Crystal  Space group  System  Method  Result  expt.
InGa2AlAs4  Amm2, orthorhombic  uniaxial [100] strain of -2%  PET-OMat-S (machine-learned potential)  mean atomic volume 24.9 Å3/atom  -
cubic aluminium antimonide  -  -2% isotropic strain within the (111) plane  HSE06  theoretical E_gap 1.59 eV  unstrained AlSb (F-43m): band gap 1.65 eV (indirect)
CdAg2TiS4  I-4, tetragonal  -  r2SCAN+D3(BJ)-ATM  effective mass of electrons 0.79 m_0  -
rhombohedral LaFeO3  R-3c  -3% uniaxial strain along [0001], other dimensions held  optB86b-vdW  near-Fermi-level density of states (DOS, window half-width ≈ 0.2 eV) 0.635 states/eV per atom; spin polarisation near the Fermi level -62.29 %; largest atomic spin magnetic moment 2.805 Bohr magnetons  unstrained LaFeO3 (orthorhombic perovskite, Pnma): ordered moment 3.9 μB (for Fe)
Ba2InAlO5  Imma, orthorhombic  -  PBEsol  static ε_r 16.7  -
Pd2AgSn2  P-3m1  -  HSE06  near-Fermi-level density of states (DOS, window half-width ≈ 0.2 eV) 0.249 states/eV per atom  -
Rh3Ag2Sb  P-3m1, trigonal  -1.2% isotropic strain within the (0001) plane  r2SCAN+SOC  near-Fermi-level density of states (DOS, window half-width ≈ 0.2 eV) 0.772 states/eV per atom; total energy per atom referenced to zero strain 4.860 meV/atom; avg. in-plane stress (+ = tension) -4.153 GPa  -
BaSrIn2  P4/mmm, tetragonal  -  rMS-RPBEl  ΔH_f -0.44 eV per atom  -